Computed values

Q: What does GGA-PBEsol give for the point defect Zn<sub>Fe</sub> in BaFe<sub>2</sub>S<sub>4</sub> (barium iron sulfide) in P6<sub>3</sub> (substituted fraction x = 1/8) (remark: doubtful)?
A: The cell spin magnetic moment is 4 μB.

Q: What does GGA-PBE give for SnSi<sub>5</sub>C<sub>6</sub> in P31m?
A: The CBM effective mass is 0.40 m_0.

Q: What does PBE+rVV10L give for the point defect Se<sub>As</sub> (site 8 of 8) in Sc<sub>3</sub>B<sub>5</sub>As<sub>8</sub> in Pm (substituted fraction x = 1/16)?
A: The DOS within ~0.4 eV of E<sub>F</sub> is 0.285 states/eV per atom.

Q: What does PBE+D3 give for the (010) facet of ordered Ga<sub>0.4</sub>Al<sub>0.6</sub>P<sub>0.4</sub>As<sub>0.6</sub> in Cm (4.0 Å thin film)?
A: The VBM depth below vacuum is 5.6 eV.

Q: What does GGA-PBEsol give for the (001) surface of Si in C2/m (17.4 Å film, hydrogen-capped)?
A: The calculated E<sub>g</sub>^dir is 1.039 eV.
Experiment gives bulk Si (phase not stated) a smallest direct gap of 3.4 eV (4.2 K, at the Γ point).

Q: What does GGA-PBE give for the (11-20) surface of Si2CGe in P3m1 (5.2 Å film)?
A: The nearest-neighbor distance averaged over all atoms is 2.060 angstrom, the distance between the top and bottom atomic planes of the slab is 4.801 angstrom and the shortest nearest-neighbor distance is 1.737 angstrom.

Q: What does PET-OMat-S (machine-learned potential) give for the (110) facet of intermetallic CoNiAl<sub>2</sub> in P4/mmm (8.2 Å thin film)?
A: The surface energy is 1.8 J m⁻².

Task: estimate the GGA-PBEsol result for the (010) facet of alpha-SnS in Pnma (6.0 Å thin film).
Answer: calculated E<sub>g</sub>^dir 1.029 eV
Experiment gives bulk SnS (alpha-SnS, orthorhombic Pnma) a smallest direct gap of 1.3 eV (single crystal, 300 K, spectroscopic ellipsometry).

Task: estimate the PBE+D3(BJ) result for WMoO4 in Cm.
Answer: bulk modulus 106 GPa

Q: What does HSE give for the (11-20) facet of B<sub>2</sub>AsSb in R3m (7.1 Å thin film)?
A: The conduction band minimum below the vacuum level is 4.4 eV.

Q: What does HSE06@PBE give for a film with its surfaces parallel to the (100) planes of In<sub>3</sub>PAsSb (film thickness ca. 9 Å, Miller indices {100} in the underlying tetragonal lattice, Bi substitution at the outermost As positions)?
A: The VBM depth below vacuum is 4.5 eV.

Task: estimate the GGA-PBEsol result for the (110) facet of CsCl-type CoAl (8.1 Å thin film) (remark: doubtful: it includes the strain energy of another functional's geometry).
Answer: surface energy 2.5 J m⁻²

Q: What does rev-vdW-DF2 give for ordered In<sub>0.5</sub>Al<sub>0.5</sub>Br<sub>2</sub> in P-1?
A: The length of lattice vector a is 3.781 angstrom, the unit cell dimension b is 6.422 angstrom, the c-axis lattice parameter is 8.195 angstrom, the ρ<sub>calc</sub> is 4.319 g/cc, the nearest-neighbor distance averaged over all atoms is 2.633 angstrom and the average nearest-neighbor distance around In (CN = 6) is 3.320 angstrom.

Task: estimate the GGA-PBE result for the point defect P<sub>S</sub> in zinc-blende ZnS (substituted fraction x = 1/16) (remark: doubtful).
Answer: substitutional energy 2.3 eV

Task: estimate the GGA-PBE result for a film with its surfaces parallel to the (100) planes of TiSi<sub>2</sub> (titanium silicide) (≈7 Å thick, Ti → Zr substitution at the outermost Ti sites).
Answer: DOS within ~0.2 eV of E<sub>F</sub> 0.644 states/eV per atom

Task: estimate the rev-vdW-DF2 result for the point defect Se<sub>N</sub> (site 2 of 4) in SbBN<sub>2</sub> in P3m1 (x_Se = 6.25%) (remark: doubtful).
Answer: c-axis lattice parameter 15.99 angstrom

Q: What does PET-OMat-S (machine-learned potential) give for the (100) facet of ordered Zr<sub>0.5</sub>Ti<sub>0.5</sub>Si in Pmn2<sub>1</sub> (3.7 Å thin film)?
A: The surface energy is 1.8 J m⁻².

Task: estimate the r²SCAN result for intermetallic LaPt<sub>5</sub> in P6/mmm.
Answer: DOS within ~0.4 eV of E<sub>F</sub> 0.612 states/eV per atom

Q: What does GGA-PBE give for PtBi2 in I4/mmm?
A: The DOS within ~0.2 eV of E<sub>F</sub> is 0.467 states/eV per atom, the mean Fermi speed is 7.129 10⁵ m/s, the polycrystalline shear modulus in the Voigt-Reuss-Hill approximation is 14.34 GPa, the VRH-averaged elastic modulus E is 39.34 GPa, the elastic modulus C<sub>11</sub> is 77.93 GPa and the elastic modulus C<sub>12</sub> is 57.15 GPa.

Q: What does SevenNet-l3i5 (machine-learned potential) give for the point defect Ga<sub>P</sub><sup>×</sup> in CuPt-ordered GaP<sub>0.5</sub>As<sub>0.5</sub> in R3m (relative to the pure elements, supercell of 28 atoms)?
A: The E<sub>f</sub> is 1.5 eV.

Task: estimate the HSE result for the (101) facet of MgTaNbO<sub>6</sub> (magnesium tantalum niobium oxide) in P-42<sub>1</sub>m (8.4 Å thin film).
Answer: calculated band gap 4.2 eV

Q: What does GGA-PBE give for Ti<sub>2</sub>CrSi<sub>6</sub> (titanium chromium silicide) in C222?
A: The DOS within ~0.2 eV of E<sub>F</sub> is 0.364 states/eV per atom.

Task: estimate the GGA-PBE result for the (11-20) surface of In2Ga2AlAs5 in R3m (4.2 Å film).
Answer: conduction band minimum below the vacuum level 3.6 eV

Task: estimate the GGA-PBE result for the point defect H<sub>i</sub><sup>×</sup> in ordered Sn<sub>0.125</sub>Si<sub>0.375</sub>Ge<sub>0.5</sub> in Amm2 (relative to the pure elements, supercell of 32 atoms).
Answer: E<sub>f</sub> 1.2 eV